DFT results

GW (G0W0@HSE06) predicts that TeO3 in R-3c has a computed band gap of 3.84 eV. In experiments on it, the band gap is 3.25 eV (VF3-type rhombohedral (phase I, beta-TeO3), powder). HSE06 predicts that LiFe2Si in Fm-3m (remark: doubtful; without LO-TO splitting) has a highest zone-center phonon frequency of 440 cm⁻¹. HSE06 gives BiSbIn2O6 in R3 a mean electron effective mass of 0.82 electron masses. LDA gives Sn3TeSe8 in R-3m a density of states within about 0.4 eV of the Fermi level of 0.203 states/eV per atom. vdW-DF-cx gives MgLaZn in P-62m a volume of 24.1 Å³ per atom. PBEsol predicts that Ba2CdSeO6 in Fm-3m has a longitudinal speed of sound in a polycrystal of 5.536 km/s, a transverse speed of sound in a polycrystal of 3.017 km/s and an elastic Debye temperature of 420.4 K. PBEsol gives ZnWO4 in P2/c (under uniaxial strain of -1.2% in the [001] direction) an energy relative to the unstrained cell of 1.005 meV/atom and a uniaxial stress, positive in tension of -2.443 GPa. r2SCAN predicts that ScGaAlN3 in I4mm (pressurized to 2.5 GPa) has a lowest optical phonon at the zone centre (negative if imaginary) of 134.0 cm⁻¹, a mean lattice thermal conductivity at 300 K of 5.769 W/(m K), a lattice thermal conductivity across the c axis at 300 K of 6.612 W/(m K), a lattice thermal conductivity along the c axis at 300 K of 4.082 W/(m K) and a mean lattice thermal conductivity at 300 K with a single isotope of each element of 5.777 W/(m K). HSE12s gives La2Zn2AlGa in Cm a volume of 23.3 Å³ per atom. PET-MAD-S 1.6+D3(BJ) (machine-learned potential) gives In5NP2As2 in R3m (at 4 GPa) a volume of 23.0 Å³ per atom. HSE06 predicts that Hf3AuCu2 in P4/mmm has a computed band gap of 0.00 eV. HSE06 gives K2CoF2Br2 in C2/m (under biaxial strain of +2% in the (001) plane) a lowest optical phonon at the zone centre (negative if imaginary) of 58.37 cm⁻¹. PET-OMat-S (machine-learned potential) gives Cs2Li2Cd2Te3Se in C2 a formation energy of -0.95 eV per atom. LDA gives Zn2OCl2 in P-3m1 a lowest optical phonon at the zone centre (negative if imaginary) of -59.97 cm⁻¹. rSCAN predicts that Ru3Co2Al5 in P4/mmm has a volume of 12.5 Å³ per atom. PBEsol+D3(BJ) predicts that Rb4HCl2Br in P2/m has a volume of 32.8 Å³ per atom. HSE06 gives cubic BAs in F-43m (under biaxial strain of +2% in the (110) plane) a computed smallest direct gap of 3.737 eV, an energy relative to the unstrained cell of 12.31 meV/atom and a mean in-plane stress, positive in tension of 7.107 GPa. Experimentally, unstrained BAs (zinc blende, F-43m) has a smallest direct gap of 4.12 eV (300 K, spectroscopic ellipsometry). PBEsol predicts that Fe2Pd4CuPt in Cmmm (pressurized to 16 GPa) has a density of states within about 0.2 eV of the Fermi level of 0.677 states/eV per atom, a spin polarisation near the Fermi level of -33.06 % and a largest spin moment on one atom of 3.144 μB. r2SCAN+D3(BJ)-ATM predicts that ordered Zr0.75Ti0.25O2 in P-43m (under biaxial strain of +1.6% in the (001) plane) has a lowest optical phonon at the zone centre (negative if imaginary) of 123.9 cm⁻¹, a mean electronic relative permittivity of 5.327, a long-wavelength refractive index (mean over directions) of 2.308 and a birefringence (extraordinary less ordinary index) of 0.002. PET-OMAD-S (machine-learned potential) gives ordered AlP0.5As0.25Sb0.25 in I-42m an elastic constant C44 of 46.70 GPa, a Poisson's ratio (Hill average) of 0.277, a Vickers hardness (empirical estimate) of 5.482 GPa, a longitudinal speed of sound in a polycrystal of 5.965 km/s, a transverse speed of sound in a polycrystal of 3.311 km/s and an elastic Debye temperature of 386.2 K. HSE06 predicts that Rb2Te5 in C2/m (using the Cs2Te5 cell parameters) has a computed band gap of 1.11 eV. r2SCAN gives Ge5C in Imm2 a density of 5.556 g/cm³, a mean distance to the nearest neighbour of 2.159 Å, a lattice constant a of 3.740 Å, a lattice constant b of 11.27 Å, a lattice constant c of 5.323 Å and a mean distance from the C site to its 4 nearest neighbours of 2.077 Å. PBEsol predicts that BaNiZn in P63/mmc has a bulk modulus of 48 GPa. LDA predicts that Be2Hg4TeSe5 in Cm (-4.5% biaxial strain in the (001) plane) (remark: doubtful: the gap is so narrow that the bands may be crossed or inverted) has a computed smallest direct gap of 0.091 eV.